V2HfC2 (R-3m, rhombohedral)
functional: PET-OMAD-S (machine-learned potential)
elastic constant C44: 85.36 GPa
Poisson's ratio (Voigt–Reuss–Hill average): 0.280
isotropic aggregate VP: 6.376 km s⁻¹
transverse elastic wave velocity in the polycrystal: 3.527 km s⁻¹
Debye characteristic temperature from elastic data: 521.1 K

Sn2ZnY (P4/nmm, tetragonal), +0.5% biaxial strain parallel to (001)
functional: r2SCAN meta-GGA
remark: without LO-TO splitting
top zone-centre optical mode: 179 cm-1

Ta3RuVN5 (P3m1)
functional: MACE-MPA-0 (machine-learned potential)
wavenumber of the lowest-lying optical phonon at the Brillouin zone centre (negative if imaginary): -26.42 cm-1

GaV2Ta (P4/mmm, tetragonal)
functional: DFT (PBEsol)
ΔEf: -0.18 eV/atom

Ge2SiC (Pmm2, orthorhombic), +1.5% biaxial strain parallel to (001)
functional: optPBE-vdW
remark: doubtful: the k-mesh, or the interpolation on it, may be too coarse
cell volume per atom: 16.9 Å³/atom

AgCsS (P4/nmm, tetragonal)
functional: DFT (PBEsol)
remark: doubtful
total (electronic + ionic) dielectric constant: 13.5

MoTi4 (C2/m, monoclinic)
functional: EAM (force field)
wavenumber of the lowest-lying optical phonon at the Brillouin zone centre (negative if imaginary): 98.10 cm-1

SnNiGe (F-43m, cubic)
functional: optPBE-vdW
wavenumber of the lowest-lying optical phonon at the Brillouin zone centre (negative if imaginary): 137.5 cm-1

Al3In4P6Sb (Cm, monoclinic), +3% shear deformation between [001] and [010]
functional: PET-OMAD-S (machine-learned potential)
wavenumber of the lowest-lying optical phonon at the Brillouin zone centre (negative if imaginary): 48.60 cm-1

NaLaSeS (C2/m)
functional: r2SCAN meta-GGA
ΔEf: -2.08 eV/atom

silicon(IV) selenide (SiSe2) (Ibam, orthorhombic), at p = 8 GPa
functional: r²SCAN+D3(BJ)
remark: without LO-TO splitting
top zone-centre optical mode: 527 cm-1
measured: SiSe2 (bulk chain structure of edge-sharing tetrahedra, Ibam) at ambient pressure: highest zone-centre phonon 515 cm⁻¹ (Raman)

AuNbTi (P4/nmm, tetragonal), at p = 4 GPa
functional: r²SCAN+SOC
density of states within about 0.2 eV of the Fermi energy: 0.853 states/eV per atom

Cu5Ti (F-43m, cubic)
functional: r2SCAN meta-GGA
electron-phonon coupling strength λ: 0.881
electron MFP at 300 K: 1.698 nm

SnAlRe (P4/nmm, tetragonal)
functional: DFT (PBEsol)
wavenumber of the lowest-lying optical phonon at the Brillouin zone centre (negative if imaginary): 103.5 cm-1

BiCaO3 (R3, rhombohedral), at p = 5 GPa
functional: r2SCAN meta-GGA
total (electronic + ionic) dielectric constant: 16.8

PbNb5 (P2/m, monoclinic)
functional: r2SCAN meta-GGA
density of states within about 0.4 eV of the Fermi energy: 0.769 states/eV per atom
maximum phonon frequency at Γ (simulation cell): 233.6 cm-1

ordered BaSe0.5Te0.5 (R3m, rhombohedral)
functional: PET-OMat-S (machine-learned potential)
cell volume per atom: 40.9 Å³/atom

thallium bismuth disulfide (TlBiS2) (R3m, rhombohedral), same cell size and shape as TlBiSe2
functional: BEEF-vdW
remark: without LO-TO splitting
top zone-centre optical mode: 216 cm-1

Ga3AlAsSb3 (Pmm2), -2.4% biaxial strain in the (100) plane
functional: HSE06 hybrid DFT
calculated band gap: 0.96 eV

In2MgGeO6 (R3, rhombohedral)
functional: DFT (PBEsol)
Debye characteristic temperature from elastic data: 528.4 K

ZnPdLaCa (Amm2, orthorhombic)
functional: MACE-MPA-0 (machine-learned potential)
shear modulus (VRH average): 18.20 GPa
modulus of elasticity (Hill average): 48.11 GPa
Poisson's ratio (Voigt–Reuss–Hill average): 0.322
isotropic aggregate VP: 3.513 km s⁻¹
transverse elastic wave velocity in the polycrystal: 1.801 km s⁻¹
Debye characteristic temperature from elastic data: 202.8 K

Cu3W4 (P6/mmm, hexagonal)
functional: DFT (PBEsol)
elastic constant C33: 500.3 GPa
elastic constant C44: 58.58 GPa
Poisson's ratio (Voigt–Reuss–Hill average): 0.387
isotropic aggregate VP: 4.724 km s⁻¹
transverse elastic wave velocity in the polycrystal: 2.026 km s⁻¹
Debye characteristic temperature from elastic data: 284.9 K

AlAuAgAsS4 (P1, triclinic)
functional: MACE-MPA-0+D3(BJ) (machine-learned potential)
ΔEf: -0.36 eV/atom

MnPd2Pb (Fm-3m), on the lattice of MnPd2Sn
functional: DFT-LDA
density of states within about 0.2 eV of the Fermi energy: 0.531 states/eV per atom
average band velocity magnitude at EF: 5.592 10⁵ m/s
degree of spin polarisation around EF: -16.96 %
maximum spin magnetic moment on a single atom: 3.784 Bohr magnetons